With PBE+U, we obtain for Cu5CdVO6 in Cc a maximum local spin moment of 1.140 μ_B.

Calculations on Sr4CrO6 in C2/c with r2SCAN meta-GGA yield a maximum local spin moment of 2.030 μ_B.

With PBE+U, we obtain for Sr2VTaO6 in I4/m a maximum local spin moment of 1.840 μ_B.

With r2SCAN meta-GGA, we obtain for La2MnSnO6 in Fm-3m (external pressure of 10 GPa) a maximum local spin moment of 3.772 μ_B.

As measured, FePO4 (Pnma) has an ordered moment of 4.15 μB (for Fe, at 2 K, by neutron diffraction, on a powder). With DFT (PBEsol), we obtain for FePO4 in Cmcm (-1% biaxial strain in the (001) plane) a maximum local spin moment of 3.867 μ_B.

With HSEsol, we obtain for a sheet of CrTaSe4 a maximum local spin moment of 2.967 μ_B.

Calculations on Li3Ni3OF7 in R3m with r2SCAN meta-GGA yield a maximum local spin moment of 1.710 μ_B.

Calculations on MnNiF4 in Cmmm (-2.4% uniaxial strain along [100], other dimensions held) with DFT (PBEsol) yield a maximum local spin moment of 4.313 μ_B and a uniaxial stress (tension positive) of -5.076 GPa.